DFT results

Task: estimate the DFT (r2SCAN) result for CaGa2P2 (space group P63/mmc).
Answer: bulk modulus 72 GPa

Q: What does DFT (r2SCAN) give for SiP2O7 (space group C2/c) (spin-unpolarized)?
A: The volume is 9.7 Å³/atom.
As measured, SiP2O7 (P21/c) has a volume of 11.01 Å³/atom (diffraction).